First-principles data

formula & symmetry & case & lab value & theory & remark & result \\
\hline
CuIr$_8$ & I4/mmm, no. 139 & - & - & hybrid DFT (HSE06) & - & calculated bandgap energy 0.00 eV \\
Ge$_3$Se$_4$ & C2/m, no. 12 & (110) surface, thickness t = 10.7 Å & - & DFT (r2SCAN) & - & specific surface energy 0.09 J/m^2 \\
LaAuZn2Ge & I4mm & (100) surface, 4.2 Å film & - & r2SCAN+SOC & - & specific surface energy 1.22 J/m^2 \\
ordered Sn$_{1.5}$GeSi$_{0.5}$N$_4$ & Cm, no. 8 & neutral N vacancy (V$_\text{N}$) (site 6 of 6), 28 atoms per supercell & - & DFT (r2SCAN) & - & mean outward NN displacement Δr around the defect -0.030 Å; displacement d$_{max}$ of the most displaced host atom 0.175 Å \\
Mg2Sc2MnS6 & - & (110) film, about 10 Å thick (on the ordered crystal's own axes), with Te for the outermost S & - & DFT (PBEsol) & - & E$_{vac}$ − E$_{CBM}$ 4.50 eV \\
Ti$_5$Ba$_2$O$_9$ & P4/mmm, no. 123 & substitutional La on the Ba site (La$_\text{Ba}$), on 1 of 4 sublattice sites & - & WC & - & electronic density of states near the Fermi level (within about 0.4 eV) 0.320 states/eV per atom \\
VTa$_3$S$_{10}$ & Pm, no. 6 & - & - & HSE06+D3 & - & average bond length from Ta to its 5 closest atoms 2.374 Å \\
Al$_5$Mo & R-3c, no. 167 & substitutional Ag on the Mo site (Ag$_\text{Mo}$), x_Ag = 12.5% & - & DFT (r2SCAN) & - & lattice constant a 4.900 Å; c-axis lattice parameter 26.45 Å; ⟨d$_{NN}$⟩ (dopant site, 12-fold coordination) 2.837 Å; relative change in mean atomic volume 0.822 % \\
ordered In$_{0.125}$Al$_{0.875}$P$_{0.625}$As$_{0.375}$ & Cm, no. 8 & neutral Al vacancy (V$_\text{Al}$) (site 7 of 7), 32-atom supercell, elemental reference states & - & optPBE-vdW & doubtful: it includes the strain energy of another functional's geometry & formation energy E$_f$ 3.92 eV \\
AlPt$_2$ScCa & I-4m2, no. 119 & (100) surface, thickness t = 6.2 Å & - & DFT (PBEsol) & - & specific surface energy 1.25 J/m^2 \\
SiO$_2$ & C2, no. 5 & substitutional Se on the Si site (Se$_\text{Si}$) (site 4 of 4), x_Se = 25% & undoped SiO2 (amorphous): band gap 9.3 eV (photoconductivity) & hybrid DFT (HSE06) & - & calculated largest gap near E$_F$ 5.950 eV; calculated energy gap between occupied and unoccupied states 5.950 eV \\
Al$_3$Pd$_2$Co & P4/mmm, no. 123 & (110) surface, thickness t = 6.2 Å & - & DFT (r2SCAN) & doubtful: it includes the strain energy of another functional's geometry & specific surface energy 1.68 J/m^2 \\
Al2CS & I-42d & - & - & DFT (r2SCAN) & doubtful & harmonic mean of the directional hole effective masses 0.519 m_e \\
CdKCO$_3$F & P-6c2, no. 188 & - & CdKCO3F (P-6m2): optical gap 5.11 eV (powder, diffuse reflectance) & GW (G0W0@HSE06) & - & calculated largest gap near E$_F$ 6.268 eV; calculated energy gap between occupied and unoccupied states 6.268 eV \\
CoIr$_6$Ru$_5$ & Immm, no. 71 & (001) surface, thickness t = 11.3 Å & - & DFT (r2SCAN) & - & average nearest-neighbor distance ⟨d$_{NN}$⟩ 2.597 Å; separation of the film's two opposite outermost atomic planes 9.441 Å; minimum interatomic distance 2.558 Å \\
ZrPbO$_3$ & Imma, no. 74 & substitutional Au on the Pb site (Au$_\text{Pb}$), on 1 of 8 sublattice sites & - & AM05 & doubtful: the moment doesn't fit the electron count, so bands are partly filled on this k-mesh & calculated largest gap near E$_F$ 2.273 eV; calculated energy gap between occupied and unoccupied states 0.000 eV \\
CsRbPdSe2 & C2/m & - & - & r2SCAN+SOC & - & ΔH$_{mix}$ relative to Rb$_2$PdSe$_2$ (Immm) and Cs$_2$PdSe$_2$ (Immm) 6.716 meV/atom \\
4Hb-TaSe$_2$ & - & substitutional Si on the Se site (Si$_\text{Se}$) (site 1 of 2), on 1 of 24 sublattice sites & - & hybrid DFT (HSE06) & - & electronic density of states near the Fermi level (within about 0.4 eV) 0.432 states/eV per atom \\
TaGeTe$_4$ & - & substitutional Si on the Ge site (Si$_\text{Ge}$) in a sheet, on 1 of 6 sublattice sites & - & DFT (r2SCAN) & doubtful: the cells may differ in a second way, such as a distortion that only some of them made, so their differences needn't come from the stated change & substitutional energy -0.01 eV \\
Sc4PtCu2Ga & R-3m & - & - & PET-OMAD-S (machine-learned potential) & - & formation energy -0.65 eV atom⁻¹ \\
YHOS & P2$_1$/m, no. 11 & (010) surface, thickness t = 5.8 Å & - & HISS & - & E$_{vac}$ − E$_{CBM}$ 1.68 eV \\
WTa$_2$Hf$_2$C$_5$ & R-3m, no. 166 & neutral C vacancy (V$_\text{C}$) (next to 3 Ta and 3 W), 40-atom supercell, elemental reference states & - & r2SCAN+SOC & doubtful: it includes the strain energy of another functional's geometry & formation energy E$_f$ -0.44 eV \\
Zn8S4Se3Te & Pmm2 & neutral Se-on-S antisite (site 2 of 2), 32-atom cell, from the pure elements & - & r2SCAN+SOC & doubtful: it includes the strain energy of another functional's geometry & formation energy E$_f$ 0.20 eV \\
ordered In$_{0.5}$Al$_{0.5}$Sb & Cm, no. 8 & (010) surface, thickness t = 11.2 Å & - & r2SCAN+D3(BJ) & doubtful: it includes the strain energy of another functional's geometry & specific surface energy 0.51 J/m^2 \\